DFT results

Pb2SiGe2 [Cm, monoclinic] | r2SCAN | volume: 28.8 A^3/atom
Zr6FeSb2 [P-62m] | r2SCAN | volume: 21.2 A^3/atom
MgCdZn2O4 [Cmmm] | PET-OMat-S (machine-learned potential) | volume: 10.9 A^3/atom
RuAl2 [I4/mmm, tetragonal], -0.5% uniaxial strain along [001] | revTPSS | volume: 13.7 A^3/atom
Cd2Al2SiGeO8F2 [C2, monoclinic], -0.8% uniaxial strain along [010] | PET-OMAD-S (machine-learned potential) | volume: 10.9 A^3/atom
Fe7Pb [I4/mmm] | HISS (remark: doubtful) | volume: 14.4 A^3/atom
Ga4As3Bi [P-43m] | mBEEF | volume: 25.3 A^3/atom
WMoSe4 [Pm, monoclinic] | rev-vdW-DF2 | volume: 20.6 A^3/atom
Pd2Au3AgIn3 [P-62m, hexagonal], at 10 GPa | PET-MAD-S 1.6 (machine-learned potential) | volume: 16.9 A^3/atom
OsAsP [P2/m, monoclinic] | PBEsol | volume: 15.7 A^3/atom
KAlSe2 [I4/mcm, tetragonal], +2.4% biaxial strain in the (001) plane | HSE06 | volume: 27.7 A^3/atom
Ga2AlN2As [P6_3mc, hexagonal] | r2SCAN+rVV10 | volume: 15.3 A^3/atom
Fe2YO [Imma, orthorhombic] | PBEsol | volume: 13.8 A^3/atom
TiRe2S4Se2 [P3m1, trigonal], at 4 GPa | r2SCAN+D3(BJ) | volume: 18.6 A^3/atom
Co2AgS4 [Fd-3m, cubic], at 7.5 GPa | r2SCAN | volume: 15.4 A^3/atom
In3Al3P4As2 [P3m1, trigonal], +1% biaxial strain in the (0001) plane | HSE06 | volume: 24.1 A^3/atom
fcc Au, +2.4% uniaxial strain along [110] | LDA | volume: 16.9 A^3/atom; vs lab value: unstrained Au (Fm-3m): volume = 16.88 Å³/atom (293 K, diffraction)
In4PBi2Sb [I-4] | PBEsol | volume: 33.5 A^3/atom
C2H8N4O3 [P2_1/c, monoclinic], at 0.5 GPa | r2SCAN+D4 | volume: 8.2 A^3/atom; vs lab value: C2H8N4O3 (P21/c) at ambient pressure: volume = 8.65 Å³/atom (293 K, diffraction)
Ba2Bi2O5 [P2_1/c, monoclinic] | SevenNet-l3i5 (machine-learned potential) | volume: 20.0 A^3/atom
Fe6AlSi [R-3m] | PBEsol | volume: 10.9 A^3/atom
PdCo2Sn4 [C2/m, monoclinic], +1.6% biaxial strain in the (100) plane | PBEsol | volume: 18.5 A^3/atom
Ga2AsSb [R3m, rhombohedral], -1% biaxial strain in the (10-10) plane | MACE-MPA-0 (machine-learned potential) | volume: 26.4 A^3/atom
In3Ga3N3PAs2 [P1, triclinic], at 4.5 GPa | SevenNet-l3i5 (machine-learned potential) | volume: 17.8 A^3/atom
Hf3TiFe8 [R3m, rhombohedral] | PBEsol (remark: doubtful) | volume: 13.3 A^3/atom
TiPdCuIn [F-43m, cubic] | vdW-DF-cx | volume: 15.7 A^3/atom
chalcopyrite CuGaS2 | HSE06 | volume: 18.9 A^3/atom; vs lab value: volume = 18.75 Å³/atom (diffraction)
CsRhS2 [R3m, rhombohedral] | rVV10 | volume: 23.2 A^3/atom
Mg2Y6N [Fm-3m, cubic], -2.4% biaxial strain in the (001) plane | PBEsol | volume: 25.0 A^3/atom
TiWMoCo [Imm2, orthorhombic], +0.5% uniaxial strain along [010] | HSE06 | volume: 14.9 A^3/atom
Ca5PdAg4 [P4/mmm, tetragonal], +0.5% uniaxial strain along [100] | LDA | volume: 22.2 A^3/atom
chalcopyrite ZnGeAs2 [I-42d], at 2 GPa | vdW-DF-C09 | volume: 22.6 A^3/atom; vs lab value: ZnGeAs2 (I-42d) at ambient pressure: volume = 22.40 Å³/atom (diffraction)